DFT results

rhombohedral Al<sub>4</sub>C<sub>3</sub> in R-3m, under +3.38% shear between [0001] and [11-20] by r2SCAN+rVV10 => average electron effective mass 0.36 m₀
TaWMo<sub>2</sub>S<sub>8</sub> in Cm, under biaxial strain of -2.4% in the (100) plane by MS1 => mean density of states in a window of roughly ±0.4 eV centred on E<sub>F</sub> 0.272 states/eV per atom
TaMoRuNi<sub>5</sub> in Pmm2 by r2SCAN-L (remark: doubtful: it includes the strain energy of another functional's geometry) => heat of formation -0.12 eV per atom
CH2ClI in Pna21, -1% biaxial strain in the (001) plane by DFT (LDA) => hole eff. mass (directional harmonic avg.) 2.558 m₀
rock-salt SrO by rev-vdW-DF2 => Voigt-Reuss-Hill Poisson ratio ν<sub>VRH</sub> 0.225, longitudinal sound velocity v<sub>l</sub> (polycrystalline) 5.850 km s⁻¹, transverse sound velocity v<sub>t</sub> of the polycrystalline aggregate 3.486 km s⁻¹, elastic Debye temperature θ<sub>D</sub> 442.2 K [experimental value: Poisson's ratio 0.235 (isotropic average of measured elastic constants), longitudinal speed of sound 5.761 km/s (240 K, Hill average of single-crystal elastic constants), transverse speed of sound 3.435 km/s (rock salt, single crystal, 298 K, Hill average from single-crystal constants, ultrasonic pulse), Debye temperature 438.5 K (rock salt, 296 K, from elastic constants, Hill average of single-crystal elastic constants, ultrasonic pulse)]
CaSiSeO<sub>6</sub> in P312 by SevenNet-l3i5 (machine-learned potential) => shear modulus (VRH average) 62.38 GPa, E<sub>VRH</sub> 159.5 GPa, elastic constant C<sub>11</sub> 279.4 GPa, elastic constant C<sub>12</sub> 108.0 GPa, elastic constant C<sub>13</sub> 51.14 GPa, elastic constant C<sub>33</sub> 160.6 GPa
MnSe in P63/mmc by DFT (LDA) (remark: not the ground state) => heat of formation -0.16 eV per atom [experimental value: MnSe (Fm-3m): formation enthalpy -156.5 kJ/mol (powder, 298 K, Knudsen effusion at 1414-1628 K)]
SnCd5S2Se4 in C2/m by DFT (r2SCAN) => average volume per atom 22.9 Å³/atom
ordered Zn<sub>0.25</sub>Hg<sub>0.75</sub>P<sub>2</sub> in C2/m, under biaxial strain of +0.75% in the (100) plane by DFT (LDA) (remark: doubtful: a label or description may not fit the structure that was computed) => mean density of states in a window of roughly ±0.4 eV centred on E<sub>F</sub> 0.189 states/eV per atom
HfTaNb<sub>2</sub>W<sub>4</sub> in C2/m by DFT (r2SCAN) => average volume per atom 17.1 Å³/atom
Na<sub>2</sub>FeBr<sub>4</sub> in Cmmm, parallel magnetic moments by HSEsol => largest atomic spin magnetic moment 3.635 Bohr magnetons
Ca3MnN3 in Cmcm by AM05 (remark: not the ground state; doubtful: the smearing may have much effect on the result) => total magnetic moment per atom 0.26 μB per atom
ordered MnGa<sub>0.2</sub>Al<sub>0.8</sub> in P4/mmm by DFT-PBEsol => total magnetic moment per atom 0.92 μB per atom
Ta<sub>2</sub>NbGe<sub>2</sub> in P4/mbm by DFT-PBEsol => bulk elastic modulus 200 GPa
GdVO4 in I41/amd, -2.4% uniaxial strain along [001], other dimensions held by MACE-MPA-0+D3(BJ) (machine-learned potential) => E<sub>strain</sub> 7.963 meV atom⁻¹, uniaxial tensile stress (negative in compression) -7.671 GPa
InSe in I4/mmm, -0.5% biaxial strain in the (001) plane by DFT (r2SCAN) => out-of-plane strain ε<sub>⊥</sub> for the (001) orientation 0.294 %
BaBi<sub>2</sub>Nb<sub>2</sub>O<sub>9</sub> in I4/mmm by DD-RSH-CAM => calculated band gap 3.59 eV [experimental value: band gap 3.3 eV (powder, UV-visible absorption edge)]
Sb4AlN3As2 in Cm by DFT (r2SCAN) => heat of formation 0.12 eV per atom
Ag<sub>3</sub>Pd<sub>5</sub> in C2/m, C2/m ordering, 46% unlike pairs by vdW-DF3-opt2 => mean density of states in a window of roughly ±0.2 eV centred on E<sub>F</sub> 0.888 states/eV per atom
Co<sub>2</sub>Pd<sub>2</sub>GaSb in P-6m2 by DFT-PBEsol => heat of formation -0.23 eV per atom
C<sub>38</sub>H<sub>40</sub>Cl<sub>6</sub>N<sub>6</sub>O<sub>2</sub>S<sub>2</sub> in P-1, under 0.5 GPa by rVV10 => average volume per atom 10.2 Å³/atom [experimental value: C38H40Cl6N6O2S2 (P-1) at ambient pressure: volume 11.05 Å³/atom (173 K, diffraction)]
LaCdIn<sub>2</sub>Al<sub>4</sub> in P4/mmm, uniaxial [110] strain of -1.5% by hybrid DFT (HSE06) => mean density of states in a window of roughly ±0.2 eV centred on E<sub>F</sub> 0.283 states/eV per atom
In<sub>4</sub>Al<sub>3</sub>NAs<sub>6</sub> in R3m, under biaxial strain of +1.5% in the (0001) plane by DFT (r2SCAN) => out-of-plane strain ε<sub>⊥</sub> for the (0001) orientation -0.791 %
Ba<sub>2</sub>Ag<sub>2</sub>ZnO<sub>2</sub>Se<sub>2</sub> in I4/mmm by SevenNet-0+D3(BJ) (machine-learned potential) => lowest optical phonon frequency at Γ (imaginary shown as negative) 44.18 cm^-1